DFT results

Crystal	Space group	System	Theory	Remark	Result	expt.
Cu$_{2}$GeO$_{4}$	P4/nmm	-	r2SCAN+U	-	ρ$_{calc}$ 5.05 g/cm³	-
RuRe$_{2}$O$_{6}$	P2$_{1}$/c	double counting: following, bands: r2scan, kelvin: 600	r2SCAN+DMFT at 600 K, paramagnetic	-	charge gap of the paramagnetic DMFT solution 0.0 eV; mass renormalisation factor within DMFT 1.02; electronic specific heat coefficient γ per formula unit from dynamical mean-field theory 9.3 mJ/(mol K²); largest long-lived local moment along one axis in paramagnetic DMFT 0.03 μB; largest DMFT instantaneous on-site magnetic moment (z component) 1.24 μB	-
SrZn$_{2}$MoN$_{4}$	I$\bar{4}$2m	-	r2SCAN	-	enthalpy of formation -0.6 eV atom⁻¹	-
Cu$_{3}$InO$_{6}$	Cmmm	-	r2SCAN+U	-	shear modulus G 74 GPa; modulus of elasticity in tension 197 GPa	-
BaLaFeMoO$_{6}$	P$\bar{4}$2c	-	r2SCAN+U	-	mean atomic volume 13 A^3/atom	-
Zn2Ga2O5	C2/m	-	r2SCAN	-	ρ$_{calc}$ 6.27 g/cm³; energy relative to competing phases 51 meV atom⁻¹; E$_{coh}$ 4.41 eV atom⁻¹	-
Nb$_{2}$O$_{3}$ (diniobium trioxide)	R$\bar{3}$	-	r2SCAN	-	ρ$_{calc}$ 5.69 g/cm³; E$_{coh}$ 6.86 eV atom⁻¹	-
BaCI(0001) surface	P$\bar{3}$m1	-	r2SCAN	-	surface energy σ 0.0 J m⁻²	-
Cu$_{2}$SiO$_{4}$	P4/nmm	-	r2SCAN+U	-	ρ$_{calc}$ 4.41 g/cm³	-
V$_{13}$O$_{16}$	C2	-	r2SCAN	-	ρ$_{calc}$ 5.17 g/cm³; energy relative to competing phases 41 meV atom⁻¹; E$_{coh}$ 6.10 eV atom⁻¹	-
MnVSiO$_{4}$	Pnma	-	r2SCAN+U	-	highest magnetic moment on any atom 4.23 μB; magnetic polarization J 0.00 T; energy by which FM order is favored over the best competing order -57 meV per magnetic atom	-
Zn$_{2}$WO$_{4}$	P4$_{1}$22	-	r2SCAN+U	-	highest magnetic moment on any atom 0.90 μB; magnetic polarization J 0.00 T; energy by which FM order is favored over the best competing order -106 meV per magnetic atom	-
MnNb₃C	P4/nmm	double counting: fixed, kelvin: 600	r2SCAN+DMFT at 600 K with a fixed double counting, paramagnetic	-	charge gap of the paramagnetic DMFT solution 0.0 eV; largest DMFT instantaneous on-site magnetic moment (z component) 2.46 μB	-
NbMnSi	P$\bar{6}$2m	-	PBEsol	-	highest magnetic moment on any atom 1.47 μB; magnetic polarization J 0.00 T; magnitude of the spin polarization at the Fermi level 0.00 %; energy by which FM order is favored over the best competing order -55 meV per magnetic atom	-
S$_{4}$O$_{12}$	P$\bar{4}$2$_{1}$c	scheme: MBD, parts: molecules	HSE06+TS (on r2SCAN+D4's structures)	-	HSE06+TS lattice energy 83.8 kJ/mol	-
MnTaN	P4/nmm	-	r2SCAN	-	highest magnetic moment on any atom 2.94 μB; magnetic polarization J 0.00 T; magnitude of the spin polarization at the Fermi level 0.00 %; energy by which FM order is favored over the best competing order -73 meV per magnetic atom	-
Mn$_{3}$SiO$_{8}$	C2/m	-	HSE06	-	mean atomic volume 9 A^3/atom	-
CuNi4O5	I4/mmm	-	r2SCAN+U	-	mean atomic volume 9 A^3/atom	-
MgSiO$_{3}$ (magnesium metasilicate)	Fmmm	-	DD-RSH-CAM	-	calculated band gap 9.6 eV	MgSiO3 (enstatite, Pbca): band gap 8.8 eV (300 K, normal-incidence specular reflectance)
FeVO3	Pna21	-	r2SCAN+U	-	net spin moment 0.0 μB/atom	FeVO3 (phase not stated): saturation moment per atom 0.03 μB (4.2 K, at 11 kG, weak net moment, vibrating coil magnetometer)
Li$_{2}$CuFeO$_{4}$	I$\bar{4}$m2	-	r2SCAN+U	-	enthalpy of formation -1.6 eV atom⁻¹	-
Ca$_{3}$CrO$_{4}$	Pmmm	-	HSE06	-	calculated band gap 2.2 eV	-
Mg2V3S5	C2/m	-	HSE06, on the structure from r2SCAN	-	electronic part of the relative permittivity (ε$_{el}$) 6.36	-
Mn$_{4}$NiRhGaSi	Pmm2	-	r2SCAN	-	net spin moment 0.2 μB/atom	-
RbFeO$_{2}$ (rubidium ferrite)	P2$_{1}$2$_{1}$2$_{1}$	-	r2SCAN+U	-	net spin moment 0.0 μB/atom	-
NiIrCl$_{5}$	C2/c	-	r2SCAN+U+rVV10	the magnetic order is undecided	net spin moment 0.3 μB/atom	-
Sc2TiMn3Si3	Amm2	-	r2SCAN	-	ρ$_{calc}$ 4.54 g/cm³; energy relative to competing phases 31 meV atom⁻¹; E$_{coh}$ 4.69 eV atom⁻¹; DOS at E$_{F}$ 0.56 per eV per atom	-
Ta7BiP	P4/nmm	-	r2SCAN+rVV10	-	enthalpy of formation -0.1 eV atom⁻¹	-
MoMnRu$_{6}$	P$\bar{6}$m2	-	r2SCAN	-	net spin moment 0.2 μB/atom	-
boron subarsenide (B$_{6}$As)	-	-	r2SCAN+rVV10	-	bulk modulus B 193 GPa	bulk modulus 150 GPa (powder, 300 K, synchrotron X-ray diffraction in a diamond anvil cell)
AlF$_{3}$ (aluminum trifluoride)	Cmcm	-	r2SCAN	-	electronic part of the relative permittivity at the r²SCAN level 1.80	-
CaSiAs$_{2}$	I$\bar{4}$2d	-	r2SCAN	-	enthalpy of formation -0.7 eV atom⁻¹	-